MS2 predicts that MoGe2 (Fddd) (remark: doubtful: it relaxed to a cell whose proportions differ from the given one's by over 8%) has a volume of 14.8 Å³ per atom. As measured, MoGe2 (Pnma) has a volume of 15.65 Å³/atom (diffraction).

rev-vdW-DF2 predicts that LiTlO (R-3m) has an electron effective mass m* of 0.90 m₀.

HSE06 predicts that hexagonal InN (+4.5% shear deformation between [1-100] and [0001]) has a computed smallest direct gap of 0.604 eV. Experiment gives unstrained InN (P63mc) a band gap of 0.7 eV (approximate).

mBEEF gives Al3GaP2Bi2 (C2) a directionally averaged hole effective mass (harmonic mean) of 0.202 m₀.

PBEsol gives PtNi3Si2 (P4mm) a volume of 11.9 Å³ per atom.

PET-OMat-S (machine-learned potential) predicts that B2NP (Pmc21) ((001) biaxial strain, ε_∥ = +3.6%, ε_⊥ = 0) has a strain energy E_s of 37.68 meV atom⁻¹ and a mean in-plane stress σ_∥ (positive = tensile) of 17.72 GPa.

HSE06 predicts that Ti3Ru4Ir (R-3m) has a computed band gap E_g of 0.00 eV.

PET-MAD-S 1.6 (machine-learned potential) gives GaAl2As3 (I-4m2) (+1% [001] uniaxial strain) a volume of 23.0 Å³ per atom.

r2SCAN predicts that MgHg5S2Te4 (P3m1) (remark: without LO-TO splitting) has a highest optical phonon frequency at Γ of 271 cm-1.

HSE06 gives BaSb2O6 (C2/m) a computed band gap E_g of 3.61 eV.

LDA gives SrCaMgGa (F-43m) a lowest Γ-point phonon frequency excluding acoustic modes (imaginary reported as negative) of 87.35 cm-1.

PET-OMAD-S (machine-learned potential) gives BaY2O4 (Fd-3m) (ε_biax = +2.25% in the (110) plane) a direction-averaged lattice contribution to the thermal conductivity at 300 K of 6.463 W m-1 K-1 and a direction-averaged lattice contribution to the thermal conductivity at 300 K with every element isotopically pure of 6.474 W m-1 K-1. When unstrained BaY2O4 (orthorhombic, Pnma) is measured, the thermal conductivity is 3.1 W/(m K) (298 K).

HSE03 gives ZrNi2Hg3 (P6/mmm) (remark: without LO-TO splitting) a highest optical phonon frequency at Γ of 255 cm-1.

LDA predicts that InAlO3 (R3m) has an electron effective mass m* of 0.28 m₀.

r2SCAN gives CsLiAuBi (Ama2) (remark: doubtful) an electron effective mass m* of 0.28 m₀.

PBEsol gives RaSnF6 (R-3) a static ε_r of 9.3.